{"compound": "TaYO4", "space_group": "Cmmm, #65", "method": "HSE06 hybrid DFT", "calculated min. direct gap [eV]": 3.934, "experiment": "TaYO4 (C2/c): band gap 5.0 eV (transmittance)"}
{"compound": "MoLiKO4", "space_group": "Cm, #8", "method": "GGA-PBEsol", "calculated min. direct gap [eV]": 4.068}
{"compound": "ordered PbS0.25Se0.75", "space_group": "P-6m2, #187", "method": "SCAN", "calculated min. direct gap [eV]": 1.328}
{"compound": "TiSi4C5", "space_group": "R3m, #160", "method": "GGA-PBE", "calculated min. direct gap [eV]": 1.568}
{"compound": "SbAsV2O8", "space_group": "P1, #1", "method": "DFT-LDA", "calculated min. direct gap [eV]": 1.251}
{"compound": "AlIn2As3", "space_group": "I-4m2, #119", "method": "PBE0@PBE", "calculated min. direct gap [eV]": 1.550}
{"compound": "AlGa2InP4", "space_group": "R3m, #160", "method": "PBE+D4", "calculated min. direct gap [eV]": 0.884}
{"compound": "Mo2S3Se", "space_group": "P3m1", "system": "+1% uniaxial strain along [1-100]", "method": "HSE06@PBE", "calculated min. direct gap [eV]": 1.896}
{"compound": "ordered KCl0.5Br0.5", "space_group": "R-3m, #166", "method": "HSE06@PBE", "calculated min. direct gap [eV]": 5.589}
{"compound": "AlH3", "space_group": "R-3c, #167", "system": "under biaxial strain of -2.4% in the (0001) plane, other dimensions fixed", "method": "DFT-LDA", "calculated min. direct gap [eV]": 2.424, "experiment": "unstrained AlH3 (R-3c): optical gap 3.72 eV (powder, UV-vis diffuse reflectance absorption edge)"}
{"compound": "Si3C5", "space_group": "P-43m, #215", "system": "-0.75% biaxial strain parallel to (001)", "method": "HSE06@PBE", "calculated min. direct gap [eV]": 2.261}
{"compound": "HfZrTi2O8", "space_group": "I-4m2", "method": "RPBE+U", "calculated min. direct gap [eV]": 3.556}
{"compound": "rock-salt NaCl", "space_group": "Fm-3m", "method": "GW (G0W0@PBE)", "calculated min. direct gap [eV]": 8.063, "experiment": "band gap 8.77 eV (direct)"}
{"compound": "LaBa2SbO6", "space_group": "R-3, #148", "system": "-2% biaxial strain parallel to (0001)", "method": "PBE0@PBE", "calculated min. direct gap [eV]": 6.619}
{"compound": "GaAlIn6S8", "space_group": "Amm2, #38", "system": "-1.2% biaxial strain parallel to (010)", "method": "GGA-PBE", "calculated min. direct gap [eV]": 1.174}
{"compound": "MoSSe", "system": "sheet", "method": "vdW-DF-C09", "calculated min. direct gap [eV]": 1.621}
{"compound": "SnK2Cl6", "space_group": "Fm-3m, #225", "method": "GW (G0W0@PBE)", "calculated min. direct gap [eV]": 4.679}
{"compound": "Ge2Ga2O5", "space_group": "P-3m1, #164", "method": "GW (G0W0@PBE)", "calculated min. direct gap [eV]": 1.431}
{"compound": "sinoite (Si2N2O)", "method": "HSE06@PBE", "calculated min. direct gap [eV]": 6.396}
{"compound": "Ga3AlAs4", "space_group": "P3m1", "method": "HSE06@PBE", "calculated min. direct gap [eV]": 1.384, "experiment": "Ga0.75Al0.25As (alloy, F-43m): band gap 1.81 eV (film, 300 K, direct, reflectivity)"}
{"compound": "MoHfAg2F12", "space_group": "Cmmm, #65", "system": "-1% strain applied along the [010] axis", "method": "rev-vdW-DF2", "remark": "doubtful: the gap is so narrow that the bands may be crossed or inverted", "calculated min. direct gap [eV]": 0.038}
{"compound": "WCaBa2S6", "space_group": "I4/m, #87", "system": "+2% biaxial strain parallel to (100)", "method": "vdW-DF2", "calculated min. direct gap [eV]": 0.479}
{"compound": "WCaBa2O6", "space_group": "I4/m, #87", "method": "r2SCAN meta-GGA", "calculated min. direct gap [eV]": 3.386, "experiment": "optical gap 3.6 eV (at room temperature, from the onset of optical absorption)"}
{"compound": "B1 TlCl", "method": "GW (G0W0@PBE)", "calculated min. direct gap [eV]": 3.650, "experiment": "TlCl (CsCl structure, Pm-3m): smallest direct gap 3.41 eV (4.2 K, X6+ to X6-)"}